PBEsol+DMFT at 600 K with a fixed double counting predicts that Lu3Ni6Si2 [Im-3m] has a magnetic ions' share of the states at the poorer edge of the gap by DMFT, taken as 0 if there is no gap or a wide band sets it of 0.00 %.
r2SCAN meta-GGA predicts that TcNi [P4/mmm] has a largest atomic moment of 0.45 μB, a magnetisation of 0.26 T, a size of the spin polarisation at Fermi level of 39 % and a lead of parallel spins over the best other order of 13 meV per magnetic atom.
r2SCAN meta-GGA predicts that TiGeSi [C2/c, #15] has a volume of 14.9 Å³ per atom.
r2SCAN meta-GGA gives HfTi3C4 [Pm-3m] a density of 7.12 g/cm³, an energy above competing phases of 54 meV/atom, a cohesive energy of 7.31 eV/atom and a states at Fermi level of 0.11 per eV per atom.
r2SCAN meta-GGA predicts that Ni5Pt2 [C2/m, #12] has a volume of 12.1 Å³ per atom.
an optimally tuned hybrid (PBE-based, with a spin-orbit correction) gives cadmium diarsenide (CdAs2) [I4122, #98] a computed excess of the least direct gap over the band gap, by the optimally tuned hybrid of 0.56 eV.
r2SCAN meta-GGA predicts that the (01-12) face of Sr3Sc4O9 [R3, #146] has a surface energy of 1.04 J/m².
HSE06 hybrid DFT gives Li4SrP2 [R-3m] a computed band gap of 1.65 eV.
r2SCAN meta-GGA predicts that Fe3Co4Ga [Im-3m, #229] has a volume of 11.5 Å³ per atom.
r2SCAN meta-GGA gives the (10-11) surface of SrPd4Si [P6/mmm] a work function of 3.59 eV.
r2SCAN+rVV10 predicts that Ga2AlTe3 [C2/m, #12] has a volume of 30.9 Å³ per atom.
r2SCAN meta-GGA gives Cu2SnTe2S [Cmc21, #36] an energy of formation of -0.21 eV per atom.
r2SCAN meta-GGA gives ZnTi3N2 [P63/mmc, #194] an energy of formation of -1.40 eV per atom.
r2SCAN meta-GGA gives Ti3V2Mn3 [R3m, #160] (remark: the magnetic order is undecided) a net moment of 0.00 μB per atom.
r2SCAN meta-GGA gives the (001) face of BaNi8As4 [I4/m, #87] (NSP calculation) a work function of 3.98 eV.
r2SCAN meta-GGA gives Ca3Ag3Al8 [Immm, #71] a volume of 20.2 Å³ per atom.
derived from diffusion Monte Carlo on cohesion (with LDA's fixed nodes) and from the RPA on formation and cohesion (on r2SCAN's orbitals) gives aluminum arsenate (AlAsO4) [I-4, #82] a shortfall of the RPA's cohesive energy of 0.27 eV per atom.
r2SCAN+DMFT at 600 K with a fixed double counting, paramagnetic predicts that TiIrZn [Pnma, #62] (double counting: fixed, bands: r2scan, kelvin: 600) has a paramagnet's gap by DMFT of 0.0 eV, a mass enhancement by DMFT of 1.10, an electronic heat capacity coefficient γ by DMFT, per formula unit of 3.5 mJ/(mol K²), a lasting local moment by DMFT of 0.10 μB and an instantaneous local moment by DMFT of 1.573 μB.
r2SCAN meta-GGA predicts that CaIn [Pm-3m, #221] has a volume of 28.3 Å³ per atom.
r2SCAN meta-GGA predicts that Ba3Br4Cl2 [P1, #1] has a shear modulus of 13 GPa and a Young's modulus of 35 GPa.
r2SCAN meta-GGA predicts that Ba3Ni7C2 [R-3m, #166] has a bulk modulus of 86 GPa.
r2SCAN meta-GGA gives Na5Hf2F13 [C2/m, #12] a computed band gap of 7.59 eV.
r2SCAN meta-GGA gives Sr2BiIrO6 [R-3, #148] a bulk modulus of 133 GPa.
r2SCAN meta-GGA gives Ca2BiGaO6 [R3, #146] an energy of formation of -2.18 eV per atom.
r2SCAN meta-GGA predicts that YAsTe [Pnma, #62] has a hole mass in the lightest direction of 0.24 mₑ, a hole mass in the heaviest direction of 0.83 mₑ, a density-of-states mass of the holes of 1.54 mₑ, a holes' distance to the next band at their edge of 0.69 eV, a holes' least distance to the next band, among the states near their edge of 0.00 eV and a distance from the holes' edge to the other spin's of 0.00 eV.
AFQMC on cohesion (with the RPA's size correction) gives LiNbO3-type ZnSnO3 [R3c] a cohesive energy by AFQMC of 4.42 eV per atom and a share of the cohesive energy that comes from correlation of 44 %.
r2SCAN meta-GGA gives the (141) face of Ni7Ge4 [Imm2, #44] (NSP calculation) a surface energy of 1.59 J/m².
r2SCAN meta-GGA predicts that Ba2InOsO6 [Fm-3m] has an energy of formation of -2.23 eV per atom.
r2SCAN meta-GGA gives AlIr2O6 [P321, #150] a shear modulus of 129 GPa and a Young's modulus of 332 GPa.
r2SCAN meta-GGA predicts that potassium tetraborate (K2B4O7) [P-1, #2] has a volume of 11.9 Å³ per atom. Experimentally, K2B4O7 (P-1) has a volume of 11.92 Å³/atom (diffraction).
the RPA on formation and cohesion (on r2SCAN's orbitals) gives Si2(CN2)N2 [Aea2, #41] a cohesive energy by the RPA of 5.66 eV per atom and a formation energy by the RPA of -0.64 eV per atom.
r2SCAN meta-GGA predicts that LiLaAlGe2 [I-4m2, #119] has a volume of 20.2 Å³ per atom.